compound	space group	case	theory	remark	result	observed
monoclinic Ge7Se6Te	C2/m	at 6 gigapascals	PET-OMat-S (machine-learned potential)	-	volume per atom 21.3 A^3/atom	-
tetragonal Ga2ZnCo9	P4/mmm	at 4 gigapascals	GAM	-	volume per atom 11.5 A^3/atom	-
hexagonal ScSeF	P6_3mc	-	TASK	-	electron effective mass m* 1.21 m_0	-
hexagonal neptunium trichloride	P6_3/m	uniaxial [0001] strain of +1.5%	r2SCAN meta-GGA	-	volume per atom 25.7 A^3/atom	unstrained NpCl3 (P63/m): volume = 25.36 Å³/atom (diffraction)
tetragonal SnAu3Sr	P4/nmm	-	SevenNet-0 (machine-learned potential)	-	C44 14.08 GPa; Poisson's ratio νH in the Hill approximation 0.410; polycrystalline longitudinal elastic wave velocity vl 2.693 km s⁻¹; transverse elastic wave velocity in the polycrystal 1.053 km s⁻¹; θD from the mean sound velocity 121.7 K	-
trigonal CoYKCl6	P312	-	DFT (PBEsol)	-	magnetization M 0.33 Bohr magnetons per atom	-
cubic HgPbCs2Cl6	Fm-3m	uniaxial [111] strain of -2.4%	r2SCAN meta-GGA	-	volume per atom 32.9 A^3/atom	-
triclinic C5H16N2O10P2	P-1	at 2 gigapascals	rVV10	-	d_max from O to its first coordination shell 1.668 Å; ΔV/V -5.753 %	-
orthorhombic CoMn	Cmmm	-	DFT (PBEsol)	not the ground state; doubtful	volume per atom 10.4 A^3/atom	-
hexagonal AlMnNb	P6_3/mmc	FM	HSE06 hybrid DFT	-	calculated electronic band gap 0.00 eV	-
rhombohedral Ir2Ag3Ti3	R-3m	-	r2SCAN meta-GGA	-	E_form -0.08 eV atom⁻¹	-
RbSc5Te8	C2/m	+2% uniaxial strain along [100], other dimensions held	r2SCAN meta-GGA	-	average nearest-neighbour interatomic distance 2.975 Å; distance from rubidium to the closest atom in its first coordination shell 3.917 Å; d_max from Rb to its first coordination shell 4.259 Å	-
rhombohedral ZnAs2Te	R3m	-	BEEF-vdW	-	B0 38 GPa	-
monoclinic Pd2Co3Ni2	C2/m	-	MACE-MPA-0 (machine-learned potential)	-	volume per atom 12.4 A^3/atom	-
cubic ordered Sc0.75In0.25N	Pm-3m	+2% equibiaxial strain in (001), other strain components zero	DFT (PBEsol)	doubtful	εs 93.8	-
Ce2GeCl2	P-3m1	-	DFT-LDA	-	maximum spin magnetic moment on a single atom 0.760 Bohr magnetons	-
Mn3Co4Ni5	Pmm2	-	DFT (PBEsol)	-	magnetization M 1.00 Bohr magnetons per atom	-
hexagonal SnZnTi	P6_3/mmc	keeping the TiZnAl lattice	HSE12s	-	average DOS within approximately ±0.2 eV of the Fermi level 0.770 states/eV per atom; C11 70.43 GPa; C12 393.9 GPa; C13 141.1 GPa; C33 238.9 GPa; C44 76.97 GPa	-
hexagonal barium platinate	P6_3/mmc	-	TPSS	-	calculated electronic band gap 1.89 eV	-
tetragonal PtVNb2	P4_2/mmc	alternating spin-up and spin-down (100) planes	HSE06 hybrid DFT	-	average DOS within approximately ±0.4 eV of the Fermi level 0.539 states/eV per atom; maximum spin magnetic moment on a single atom 1.041 Bohr magnetons	-
cubic PtHfSr2O6	Fm-3m	-	HSE06 hybrid DFT	-	calculated electronic band gap 3.73 eV	-
hexagonal ordered LaZnSi0.5Ge0.5	P-6m2	-	r2SCAN meta-GGA	-	volume per atom 22.8 A^3/atom	-
MgAgInSe2S	P1	P1 order with 50% unlike pairs	HSE06 hybrid DFT	-	theoretical density 4.588 g cm⁻³; average nearest-neighbour interatomic distance 2.512 Å; length of lattice vector a 7.278 Å; b 7.282 Å; c-axis lattice parameter 7.313 Å	-
tetragonal GaIr2Ti	I4/mmm	uniaxial [001] strain of -2%	r2SCAN meta-GGA	-	length of lattice vector a 4.105 Å; c-axis lattice parameter 6.745 Å; theoretical density 14.67 g cm⁻³; average nearest-neighbour interatomic distance 2.656 Å; distance from titanium to the closest atom in its first coordination shell 2.656 Å; d_max from Ti to its first coordination shell 2.903 Å	-
orthorhombic HgAgSI	Pmma	+2.4% equibiaxial strain in (001), other strain components zero	SCAN	-	average of the two in-plane principal stresses (tension taken as positive) 1.361 GPa	-
Zr3MoRu2Si3	Amm2	-1% uniaxial strain along [001]	optB88-vdW	-	calculated electronic band gap 0.00 eV	-
tetragonal ordered InAs0.2Sb0.8	I-4	-	r2SCAN meta-GGA	-	length of lattice vector a 10.22 Å; c-axis lattice parameter 6.473 Å; theoretical density 5.578 g cm⁻³; average nearest-neighbour interatomic distance 2.749 Å	-
rhombohedral Li6Ni	R-3m	-	PET-OMat-S (machine-learned potential)	-	B0 22 GPa	-
trigonal B2PAs	P3m1	biaxially strained by +1.2% in the (0001) plane	GFN1-xTB (tight binding)	-	volume per atom 12.8 A^3/atom	-
wurtzite ZnTe	P63mc	+3% biaxial strain in the (11-20) plane, other dimensions held	TASK	-	electron effective mass m* 0.14 m_0	unstrained ZnTe (cubic (Td), F-43m): electron mass = 0.12 m_e (single crystal)
YCrPd6	P4/mmm	-	DFT (PBEsol)	not the ground state	average DOS within approximately ±0.2 eV of the Fermi level 1.064 states/eV per atom; spin polarization P close to the Fermi level 45.35 %; maximum spin magnetic moment on a single atom 2.838 Bohr magnetons; magnetocrystalline anisotropy energy (MAE, easy axis positive) -0.002 meV per atom; volumetric magnetocrystalline anisotropy Kmc (positive for easy axis, negative for easy plane) -0.023 MJ/m³; local orbital moment on the most magnetic species 0.016 Bohr magnetons	-
tetragonal Ag5Ti	P4/mmm	-	MACE-MPA-0 (machine-learned potential)	-	B0 87 GPa	-